Computed values

crystal & space group & method & volume [Å³/atom] & experiment \\
\hline
Np2O2IBr & P4mm & r²SCAN+rVV10 & 23 & - \\
Na3Ho3SnS8 & R-3m & r2SCAN meta-GGA & 24 & - \\
V2RhGa & Pmmn & r2SCAN meta-GGA & 14 & - \\
NaRhF4 & P21/c & r2SCAN meta-GGA & 12 & - \\
Na3Tl(NO3)4 & R32 & r2SCAN meta-GGA & 14 & - \\
CaC (calcium monocarbide) & C2/m & r²SCAN+rVV10 & 22 & - \\
Rb2CoPu3O12 & P-1 & r²SCAN+U & 16 & - \\
CuNpF6 & I4/m & r2SCAN meta-GGA & 17 & - \\
YAgIn & Pnma & r2SCAN meta-GGA & 24 & - \\
YMgInGa & Pmmm & r2SCAN meta-GGA & 22 & - \\
Mg2Au3 & Fdd2 & r2SCAN meta-GGA & 18 & - \\
GdAgGe & P-62m & r2SCAN meta-GGA & 21 & volume = 20.92 Å³/atom (diffraction) \\